First-principles data

formula & symmetry & system & expt. & theory & remark & result \\
\hline
Mg2SiO4 & Cmc21 & H substituting for O (site 1 of 4), 1 in 24 & - & r2SCAN & - & energy of substitution 7.34 eV \\
MnTa₃ & P4/mmm & (110) surface, 6.6 Å thick layer & - & BEEF-vdW & doubtful: it includes the strain energy of another functional's geometry & E_surf 2.87 J/m^2 \\
Al₆PtBa & P4/mmm & neutral platinum-site vacancy, 32-site supercell, all Δμ = 0 relative to the elemental phases & - & SCAN & doubtful: it includes the strain energy of another functional's geometry & E_f 4.97 eV \\
cubic perovskite MoBaO₃ & - & - & a = 4.041 Å (cubic perovskite, 300 K, powder XRD) & r2SCAN & - & unit cell dimension a 4.038 Å \\
AlY₃Se₂ & Immm & - & - & PET-MAD-S 1.6 (machine-learned potential) & - & isotropic shear modulus μ (Hill approximation) 45.13 GPa; VRH Young's modulus 109.5 GPa; ν_VRH 0.213; longitudinal sound velocity vl (polycrystalline) 5.045 km/s; transverse acoustic velocity vT in polycrystalline form 3.046 km/s; Debye temperature from elastic constants 339.8 K \\
ordered Ga₀.₅Al₁.₅NAs & Pm & neutral gallium-site vacancy, periodic cell with 32 atoms & - & OFR2 & - & mean density of states in a window of roughly ±0.4 eV centred on EF 0.226 states/eV per atom \\
Cu₄AuRh & F4̄3m & neutral copper-on-rhodium antisite, 24-site supercell, all Δμ = 0 relative to the elemental phases & - & PBEsol & - & E_f 0.14 eV \\
Mo2Mn3Co & R-3m & - & - & r2SCAN & - & mean density of states in a window of roughly ±0.4 eV centred on EF 1.113 states/eV per atom; isotropic shear modulus μ (Hill approximation) 139.7 GPa; VRH Young's modulus 363.0 GPa; C11 511.5 GPa; C12 214.2 GPa; C13 192.9 GPa \\
In₈IrLa₂ & Cmmm & hafnium-for-lanthanum substitution, 1 out of 6 & - & r2SCAN & - & energy of substitution 2.05 eV \\
AgAuTiMg & F4̄3m & (110) surface, 9.1 Å thick layer & - & r2SCAN+rVV10 & - & E_surf 1.54 J/m^2 \\
AgScP₂O₇ & C2 & neutral interstitial copper, 33-site supercell, all Δμ = 0 relative to the elemental phases & - & HSE06 & doubtful: it includes the strain energy of another functional's geometry & E_f 4.43 eV \\
Zn₅CdS₃Se₃ & R3 & neutral sulfur-site vacancy (site 2 of 3), 24-site supercell, all Δμ = 0 relative to the elemental phases & - & PBEsol & - & E_f 3.71 eV \\
TcUC₂ & Pnma & (001) surface, 16.4 Å thick layer & - & r2SCAN+SOC & - & vacuum work function 4.71 eV \\
BiCa₂O₄ & Fd3̄m & neutral calcium-site vacancy, periodic cell with 56 atoms & - & r2SCAN & - & average outward displacement of the defect's nearest neighbors 0.303 Å; maximum atomic displacement in the host lattice 0.332 Å \\
O'3-NiNaO₂ & - & (100) surface, 7.5 Å thick layer & - & LDA & doubtful: it includes the strain energy of another functional's geometry & E_surf 1.29 J/m^2 \\
In₂Sc₃Mg & - & (110) thin film, approximately 8 Å thick & - & HSE06 & - & mean density of states in a window of roughly ±0.2 eV centred on EF 0.816 states/eV per atom \\
W₂Ba₃O₉ & R3̄c & sodium-for-barium substitution, 1 out of 6 & - & WC & - & total spin moment per cell 1 μB; largest atomic spin magnetic moment 0.575 μB \\
Y₂CaAs₂ & P4/mbm & (100) surface, 11.6 Å thick layer & - & v2-sregTM & - & vacuum work function 3.66 eV \\
Cu₂GeTe₃ & Fdd2 & neutral germanium-site vacancy, periodic cell with 24 atoms & - & r2SCAN & - & mean density of states in a window of roughly ±0.4 eV centred on EF 0.461 states/eV per atom \\
AlTi₆As₂ & P6̄2m & - & - & MACE-MPA-0 (machine-learned potential) & - & isotropic shear modulus μ (Hill approximation) 66.96 GPa; VRH Young's modulus 177.0 GPa; C11 260.8 GPa; C12 141.0 GPa; C13 127.7 GPa; C33 194.1 GPa \\
MnK₆Te₄ & P6₃mc & neutral manganese-on-tellurium antisite (7-fold site), 44-site supercell, all Δμ = 0 relative to the elemental phases & - & PET-OMat-S (machine-learned potential) & - & E_f 5.41 eV \\
clinopyroxene MgGeO₃ & - & tin-for-germanium substitution, 1 out of 8 & - & r2SCAN+D3(BJ) & doubtful: the cell isn't fully relaxed & energy of substitution 1.18 eV \\
Mo₅V₃ & Im3̄m & neutral molybdenum-site vacancy (next to 2 Mo and 6 V), periodic cell with 32 atoms & - & r2SCAN & - & mean density of states in a window of roughly ±0.4 eV centred on EF 0.765 states/eV per atom \\
Ti₄Zr₂HfN₇ & R3m & - & - & PET-MAD-S 1.6 (machine-learned potential) & - & bulk modulus 231 GPa \\